1. tetragonal MnGeP2 (space group I-42d): HSE calculated least direct gap 2.32 eV
2. tetragonal TiSc2N3 (space group I4/mmm): r²SCAN ratio of the second-greatest to the greatest of the three principal plasma energies 1, mean ε2 of the transitions between bands from 800 to 2500 nm 0.8, mean absorption of a small sphere in water from 700 to 1350 nm 24.3 μm² per μm³, mean absorption of a small sphere in water from 400 to 700 nm 9.2 μm² per μm³
3. tetragonal Ac2O2Te (space group I4/mmm): r²SCAN net moment 0.00 μB per atom
4. AlWB MAB phase: GGA-PBEsol energy of formation -0.34 eV per atom
5. Li2ZnSi (space group P63/mmc): r²SCAN phonon-limited resistivity at 300 K along the best direction in r2SCAN 15.98 μΩ cm, ratio of the highest to the lowest resistivity by direction in r2SCAN 4.64, phonon-limited resistivity at 77 K by Ziman's formula in r2SCAN 2.20 μΩ cm, rise of the phonon-limited resistivity with temperature at 300 K 0.406 % per K, Drude lifetime of the electrons at 300 K in r2SCAN 25.9 fs, plasma energy in r2SCAN 2.95 eV
6. KLiMg3O4 (space group Cm): r²SCAN net moment 0.00 μB per atom
7. ZrOI2 (space group Immm): r2SCAN+rVV10 density 5.07 g/cm³, energy above competing phases 170 meV/atom, cohesive energy 4.85 eV/atom
8. triclinic RbHTeO3 (space group P1): r²SCAN volume 18.3 Å³ per atom
9. orthorhombic KGeBrCl2 (space group Pnma): G0W0 with the Bethe-Salpeter equation (from r2SCAN) calculated optical gap by G0W0 and the Bethe-Salpeter equation 4.20 eV, energy of the lowest direct exciton by G0W0 and the Bethe-Salpeter equation 4.27 eV, calculated binding energy of the exciton that the optical gap counts 1.01 eV
10. monoclinic ordered SrCd0.5Zn0.5O2 (space group Cm): TASK calculated excess of the least direct gap over the band gap in TASK 0.35 eV
11. monoclinic NbNa3O4 (space group C2/m): HSE calculated band gap 5.64 eV
12. orthorhombic GaLi3SiO5 (space group Pna21): r²SCAN energy of formation -2.54 eV per atom
13. MoO2Cl2 (space group Cc): r2SCAN+D4 density 3.12 g/cm³, energy above competing phases -41 meV/atom [experiment: MoO2Cl2 (phase not stated): density = 3.31 g/cm³ (290 K)]
14. tetragonal Rh2LaSb2 (space group P4/nmm): r²SCAN density 8.97 g/cm³, energy above competing phases -22 meV/atom, cohesive energy 4.93 eV/atom, states at Fermi level 0.58 per eV per atom
15. fergusonite TaLuO4 (space group C2/c): r2SCAN+rVV10 net moment 0.00 μB per atom
16. tetragonal La3Li5 (space group P4/mmm): GGA-PBEsol logarithmic mean energy of the phonons that couple 7.9 meV, London penetration depth without defects 72 nm, coherence length without defects 64 nm, spread of the superconducting gap over the Fermi surface 70 %, product of λ and the phonons' mean square energy 116 meV²
17. trigonal BNH2 (space group P3m1): r2SCAN+D4 volume 6.1 Å³ per atom [experiment: BNH2 (P43212): volume = 10.14 Å³/atom (diffraction)]
18. Sr2MgAl3 (space group P63/mmc): r²SCAN net moment 0.00 μB per atom
19. tetragonal AuPd2BaP (space group P4/nmm): r²SCAN highest vibration at Γ, without the longitudinal shift 299 cm⁻¹, lowest optical vibration 50 cm⁻¹, frequency of Ba in step with its own copies 95 cm⁻¹
20. YMgNi (space group Cmcm): r2SCAN, from the optical spectrum plasma energy of the free electrons 4.35 eV
21. hexagonal Cd2Lu (space group P6/mmm): PBEsol with the coupling to phonons Sommerfeld coefficient γ 5.76 mJ/(mol K²)
22. triclinic BaSbO3 (space group P-1): HSE calculated band gap 2.20 eV [experiment: BaSbO3 (breathing-distorted cubic perovskite, Fm-3m): smallest direct gap = 2.54 eV (powder, 300 K, diffuse reflectance spectroscopy)]
23. orthorhombic CuSe2: GGA-PBEsol ratio of the highest to the lowest resistivity by direction 1.24, phonon-limited resistivity at 300 K along the best direction 23.38 μΩ cm, resistivity at 300 K of a square wire 8 nm wide 35.3 μΩ cm
24. SnNb2C MAX phase (space group P63/mmc): r²SCAN density 8.25 g/cm³, energy above competing phases -34 meV/atom, cohesive energy 6.42 eV/atom, states at Fermi level 0.41 per eV per atom [experiment: density = 8.4 g/cm³ (theoretical density from lattice parameters)]
25. hexagonal CrScC2 (space group P63/mmc), compare: elements: LDA calculated band gap in LDA 0.00 eV
26. LaRh2P2 (space group P4/nmm): GGA-PBEsol coherence length without defects 95 nm, product of λ and the phonons' mean square energy 345 meV², spread of the superconducting gap over the Fermi surface 30 %, London penetration depth without defects 79 nm, logarithmic mean energy of the phonons that couple 19.3 meV
27. rhombohedral ScHgAsI2 (space group R3m): r2SCAN+rVV10 energy of formation -0.74 eV per atom
28. orthorhombic AgTlSe (space group Pnma): HSE06 with spin-orbit coupling calculated band gap 1.00 eV
29. cubic AlNi2Sc (space group Fm-3m): GGA-PBE density 5.65 g/cm³, energy above competing phases -12 meV/atom, cohesive energy 4.90 eV/atom, states at Fermi level 0.58 per eV per atom
30. marcasite-type OsP2: r²SCAN static permittivity 27.5
31. hexagonal BiSrNa (space group P63/mmc): HSE calculated band gap 0.00 eV
32. trigonal ZnLi3 (space group P-3m1), wavelength: 300, thickness: 10: r2SCAN, for the best-conducting or the mean polarisation energy of the lowest plasmon for the best-conducting or the mean polarisation 9.84 eV